Computed values

[r²SCAN] Ba2RuPtGa6 [R-3m]: EFG Vzz (Ru) = -0.83 ×10²¹ V/m²
[r2SCAN+rVV10 shifted to the HSE06 gap] NaTl2F3 [Immm]: direct absorption edge (α = 10 μm⁻¹) = 3.29 eV
[r²SCAN] La2NiMnO6 [P21/c]: Curie temperature (Tc) = 192 K, TMF = 315 K, Curie–Weiss temperature = 282 K, magnon bandwidth = 170 meV, spin-wave stiffness coefficient = 82 meV Å², exchange stiffness A = 1.4 pJ/m [expt.: Curie temperature = 288 K (roughly, by SQUID magnetometry, on a single crystal); La2NiMnO6 (double perovskite): Curie-Weiss temperature = 274 K (ceramic, Curie-Weiss fit)]
[r²SCAN] Sr2Zn2O2TeS [P3m1]: h⁺ polaron eff. mass = 1.2 m_e
[r2SCAN + spin-orbit coupling] La2Fe2In [P4/mbm]: La orbital moment for magnetization along the c axis = -0.016 Bohr magnetons, Fe orbital moment for magnetization along the c axis = 0.049 Bohr magnetons, orbital contribution to the La magnetic moment with spins oriented along the a axis = -0.019 Bohr magnetons, orbital contribution to the Fe magnetic moment with spins oriented along the a axis = 0.050 Bohr magnetons
[r²SCAN] Fe2PdAu [P4/mmm], 197Au Mössbauer resonance: Au Mössbauer ΔEQ = 0.34 mm/s, EFG Vzz (Au) = 3.21 ×10²¹ V/m², EFG asymmetry parameter η at the Au site = 0.00
[PBEsol on HSE06 bands] ScAlN2 [Pmc2_1], holes: a-axis drift mobility (300 K) = 21 cm2/V·s, drift mobility along the b axis at 300 K = 34 cm2/V·s, 300 K charge-carrier drift mobility parallel to the c-axis = 25 cm2/V·s
[r²SCAN] CoRh2Ir [Cm]: EFG Vzz (Ir) = 3.80 ×10²¹ V/m², EFG asymmetry parameter η at the Ir site = 0.37
[r²SCAN] BaSc3(BO3)4 [R32]: ΔEf = -3.09 eV/atom
[HSE06] Os2Si3 [Pbcn], Os monovacancy (VOs), 4c lattice site at (0, 0.04, 0.25) in reduced coordinates: trap level Et − Ev (2+/0) = 0.89 eV, trap depth Ec − Et (2+/0) = 0.54 eV, trap level Et − Ev (0/2−) = 0.98 eV, trap depth Ec − Et (0/2−) = 0.44 eV
[r²SCAN] film of copper monotelluride on gallium nitride (000-1): interface energy = 1.18 J m⁻²
[r2SCAN + spin-orbit coupling] BaFeF5 [P21/c]: magnetic anisotropy constant K = 0.046 MJ/m³, magnetic anisotropy energy (MAE) = 0.031 meV per magnetic atom
[r2SCAN with HSE06 band edges] Al5C3N [P6_3/mmc], B atom occupying a C lattice site (BC), 2a position (0, 0, 0), optimal growth conditions for forming this defect (remark: further charges may be stable): formation energy (EF = Eg/2) = 0.36 eV
[r2SCAN + spin-orbit coupling] TiCrGe [I4/mmm]: magnetic anisotropy constant K = 0.091 MJ/m³, magnetic anisotropy energy (MAE) = 0.026 meV per magnetic atom
[G0W0 and the Wannier-Mott model, for the lowest exciton, which may be dark or indirect] RbCuZrSe3 [Cmcm], on the r2SCAN+rVV10 structure (remark: with the binding by the Wannier–Mott model): theoretical optical gap = 1.09 eV [expt.: band gap = 0.95 eV (diffuse reflectance)]
[r2SCAN with HSE06 band edges] TiSiO4 [F-43m], Al atom occupying a Si lattice site (AlSi), in the growth environment that most promotes this defect (remark: further charges may be stable): formation energy (EF = Eg/2) = 0.87 eV
[r2SCAN+rVV10] boron arsenide (111)B on top of InSiTe3(0001): interface dipole Δ = 0.43 eV
[B3LYP] hcp Tm [P6_3/mmc] (remark: 4f moments left out): magnetization M = 0.59 μ_B/atom [expt.: saturation moment per atom = 7.1 μB (hcp)]
[r2SCAN+rVV10] IrCl6F2 [P2_1/c]: EFG Vzz (Ir) = -24.2 ×10²¹ V/m², EFG asymmetry parameter η at the Ir site = 0.62, magnitude of e²qQ/h at the Ir site = 478 MHz, highest ν_NQR(Ir) = 254 MHz
[r2SCAN + spin-orbit coupling] Ba3Y4O9 [R32], holes: largest ratio of power factor to scattering time at 300 K = 11 ×10¹⁰ W/(m K² s), largest ratio of power factor to scattering time at 600 K = 13 ×10¹⁰ W/(m K² s), largest ratio of power factor to scattering time at 900 K = 14 ×10¹⁰ W/(m K² s)
[r2SCAN with HSE06 band edges] Sr2GaTaO6 [I4/m], W on Ta's site, in the growth that favours it most (remark: further charges may be stable): defect formation energy of the +1 charge state for EF at the valence band edge = -3.35 eV, defect formation energy of the 0 charge state for EF at the valence band edge = 0.71 eV, defect formation energy of the -1 charge state for EF at the valence band edge = 5.20 eV, defect formation energy of the -2 charge state for EF at the valence band edge = 10.69 eV, defect formation energy of the -3 charge state for EF at the valence band edge = 17.07 eV
[r2SCAN+rVV10] Tl2CeBiSe4 [P2/m]: mean atoms-in-molecules (AIM) basin volume for Tl = 31.1 Å3, mean atoms-in-molecules (AIM) basin volume for Ce = 21.4 Å3, mean atoms-in-molecules (AIM) basin volume for Bi = 24.2 Å3, mean atoms-in-molecules (AIM) basin volume for Se = 33.6 Å3
[r²SCAN] LaAuOTe [Cmme], 197Au Mössbauer spectrum: Au Mössbauer ΔEQ = -3.03 mm/s, EFG Vzz (Au) = -28.0 ×10²¹ V/m², EFG asymmetry parameter η at the Au site = 0.37
[r2SCAN + spin-orbit coupling] Mn4AuGeN2 [P-6m2]: magnetic anisotropy constant K = 1.77 MJ/m³, magnetic anisotropy energy (MAE) = 0.28 meV per magnetic atom